Simulation summary

## GeSSe, I substituting for Se in a sheet, 1 in 12
PBE results
remark: doubtful
work function: 5.75 eV

## orthorhombic TiHf₂N₃ (Immm), (001) facet, t_film = 14.2 Å
PBE results
work function: 3.73 eV

## monoclinic ordered NiGe₀.₅Si₀.₅ (P2₁/m), (010) facet, t_film = 10.1 Å
PBE results
work function: 4.75 eV

## 2H-tantalum(IV) sulfide, freestanding sheet, 1 ML
PBE+D3(BJ) results
work function: 5.88 eV
lab value: TaS2 (P63/mmc): work function 5.6 eV

## C49 zirconium disilicide, (001) facet, t_film = 5.5 Å
r2SCAN results
work function: 4.33 eV
lab value: ZrSi2 (Cmcm): work function 3.95 eV

## BiPd (P63/mmc), (10-10) surface, 11.2 Å film
PW91 results
work function: 4.27 eV

## cubic NiH (nickel hydride) (Fm3̄m), (110) facet, t_film = 5.3 Å
revPBE results
work function: 4.06 eV

## Nb2C (P-3m1), (10-10) surface, 5.4 Å film
PBEsol results
work function: 3.46 eV

## monoclinic Cu₅Ni (C2/m), (010) facet, t_film = 15.1 Å
PBEsol results
work function: 4.51 eV

## hexagonal close-packed titanium, (0001) facet, t_film = 9.2 Å
PBEsol results
work function: 4.55 eV
lab value: work function 4.45 eV ((0001) face)

## SnAg₃, thin (100)-oriented layer, around 7 Å in thickness
LDA results
work function: 4.73 eV

## SnNiCuAg, thin (110)-oriented layer, thickness ≈ 9 Å, In substituted for the outermost Sn
PBEsol results
work function: 4.53 eV

## WSeTe, Nb at the W position (Nb_W) in a sheet, 1 in every 12 substituted
vdW-DF-cx results
remark: doubtful
work function: 5.54 eV

## zinc-blende BiTl, (110) facet, t_film = 19.4 Å
PBEsol+D3 results
work function: 4.06 eV

## tetragonal MnMgGe (P4/nmm), (100) facet, t_film = 9.7 Å
PBE results
work function: 4.22 eV

## Cu₃Ni₂, thin (001)-oriented layer, roughly 12 Å in thickness, a {110} face of the cubic parent, outermost copper substituted with gold
LDA results
work function: 5.53 eV

## Mo₄Ta, thin (0001)-oriented layer, t_film ≈ 14 Å, surface ∥ parent {111}_cubic
LDA results
work function: 4.27 eV

## orthorhombic AlPdTiAs (Pmn2₁), (100) facet, t_film = 9.0 Å
PBE results
work function: 4.15 eV

## fluorite-type cobalt disilicide (Fm3̄m), (111) facet, t_film = 9.3 Å
r2SCAN results
work function: 5.34 eV
lab value: CoSi2 (Fm-3m): work function 4.62 eV (polycrystal)

## CuSr₂O₄, thin (001)-oriented layer, around 12 Å in thickness, indices relative to the ordered structure's axes, outermost Sr exchanged for Ca
PBEsol results
work function: 4.52 eV

## C54 titanium disilicide (Fddd), (001) facet, t_film = 8.5 Å
PBEsol results
work function: 3.77 eV
lab value: TiSi2 (Fddd): work function 4 eV

## MnFe6 (C2/m), (100) surface, 13.1 Å film
r2SCAN results
work function: 4.28 eV

## rock-salt yttrium arsenide (Fm3̄m), (001) facet, t_film = 5.7 Å
WC results
work function: 3.87 eV

## dhcp potassium metal (P6₃/mmc), (101̄0) facet, t_film = 8.2 Å
r2SCAN results
work function: 2.40 eV
lab value: K (Im-3m): work function 2.3 eV